Calculated properties

monoclinic Y2Ta4Zn3N3 (C2/c, no. 15) / r2SCAN / dNN(Ta–N) 2.12 Å / dNN(Y–N) 2.41 Å / dNN(Zn–Zn) 2.76 Å
monoclinic Ti9In3O2 (C2, no. 5) / r2SCAN / net magnetic moment μ 0.00 μ_B/atom
monoclinic Gd4PtSi3 (Pm, no. 6) / r2SCAN / N(EF) with SOC 0.56 per eV per atom
tetragonal Ti2PdCu (I4/mmm, no. 139) / r2SCAN / spectral reflectance R(λ) at 450 nm 46 % / spectral reflectance R(λ) at 550 nm 46 % / spectral reflectance R(λ) at 633 nm 57 % / spectral reflectance R(λ) at 650 nm 59 %
MgScGaO4 (Imma) / r2SCAN / number of 3d electrons per scandium atom in filled states 1.2 / normalized first moment of the occupied Sc 3d projected density of states about the VBM -2.51 eV / number of 4s electrons per gallium atom in filled states 0.5 / normalized first moment of the occupied Ga 4s projected density of states about the VBM -5.28 eV / number of 4p electrons per gallium atom in filled states 0.8 / normalized first moment of the occupied Ga 4p projected density of states about the VBM -3.17 eV
triclinic Ba2EuBiO6 (P-1, no. 2) / r2SCAN / conduction-band effective mass 4.90 m_e
cubic BaAl2 (Fd-3m, no. 227) / r2SCAN / formation energy per atom -0.24 eV/atom
monoclinic CaY5Se6 (C2/m, no. 12) / r2SCAN / formation energy per atom -2.05 eV/atom
KPuBr6 (R-3) / r2SCAN+U / volume 37.9 Å^3/atom
Ba3Pt2Ag3 (Cmcm) / r2SCAN / unscreened Drude plasma energy 2.26 eV / smallest principal Drude plasma energy ħω_p 1.84 eV / lowest plasmon energy 20.09 eV / total solar absorptance of an opaque surface 53 % / daylight transmission at 10 nm thickness 41 % / spectral extent of optical hyperbolicity 0.00 eV
rhombohedral K2AuAsI6 (R3, no. 146) / r2SCAN+rVV10 / number of 4p electrons per arsenic atom in filled states 2.7 / number of 5p electrons per iodine atom in filled states 5.3 / normalized first moment of the occupied I 5p projected density of states about the VBM -1.74 eV
tetragonal LaTc2Si2B (P4/mmm, no. 123) / r2SCAN / volume 16.1 Å^3/atom
triclinic C14H14IN3 (P-1, no. 2) / r2SCAN+rVV10 / number of 2p electrons per carbon atom in filled states 2.7 / normalized first moment of the occupied C 2p projected density of states about the VBM -5.47 eV / number of 1s electrons per hydrogen atom in filled states 0.6 / normalized first moment of the occupied H 1s projected density of states about the VBM -6.05 eV / number of 2p electrons per nitrogen atom in filled states 3.0 / normalized first moment of the occupied N 2p projected density of states about the VBM -5.24 eV
triclinic C6H10Br2HgN2S4 (P-1, no. 2) / r2SCAN+rVV10 / volume 13.7 Å^3/atom; vs experimental value: volume = 14.02 Å³/atom (293 K, diffraction)
SrAgIn11 (C2/m) / r2SCAN / Sr 4d PDOS at EF (states/eV/Sr atom) 0.30 / Ag 4d PDOS at EF (states/eV/Ag atom) 0.049 / In 5s PDOS at EF (states/eV/In atom) 0.11 / In 5p PDOS at EF (states/eV/In atom) 0.27
monoclinic Zn4Ga (C2/m, no. 12) / r2SCAN / EFG Vzz (Ga) -9.36 ×10²¹ V/m² / EFG asymmetry parameter η at the Ga site 0.39 / size of the Ga NMR quadrupolar coupling CQ 38.7 MHz / maximum gallium nuclear quadrupole resonance (NQR) frequency 19.8 MHz
Tl2CaP2O6 (R-3m) / r2SCAN / calculated smallest direct gap including spin–orbit coupling (SOC) 3.83 eV
rhombohedral Ba2SmBiO6 (R-3, no. 148) / r2SCAN / conduction-band effective mass 0.49 m_e
tetragonal CrNi5As (P4/mmm, no. 123) / r2SCAN / size of the As NMR quadrupolar coupling CQ 27.0 MHz / maximum arsenic nuclear quadrupole resonance (NQR) frequency 13.5 MHz
tetragonal Rb4YPu3O12 (I4/mmm, no. 139) / r2SCAN shifted to the HSE06 gap / RI (long-wavelength limit) 2.17 / electronic contribution to the dielectric constant 4.72 / refractive index at 589 nm 2.35 / double refraction at long wavelengths 0.063 / Δn(589 nm) 0.048 / direct optical absorption onset E_onset at 1 μm⁻¹ 2.47 eV
rhombohedral Ag4Mn3O8 (R32, no. 155) / r2SCAN+U shifted to the HSE06 gap / RI (long-wavelength limit) 2.65 / electronic contribution to the dielectric constant 7.01 / refractive index at 589 nm 2.95 / double refraction at long wavelengths 0.003 / Δn(589 nm) 0.007 / direct optical absorption onset E_onset at 1 μm⁻¹ 2.34 eV
UTl3 (Pm-3m) / r2SCAN / bulk modulus B 57 GPa
Cm(SO4)Cl (P21/c) / r2SCAN / E above hull 0.0 meV/atom / energy of cohesion 5.08 eV/atom / density 6.07 g/cc / total magnetization 0.00 μB per formula unit / SOC-corrected formation energy -2.296 eV/atom
monoclinic ThSn2F8 (C2/m, no. 12) / r2SCAN+rVV10 / conduction-band effective mass 1.00 m_e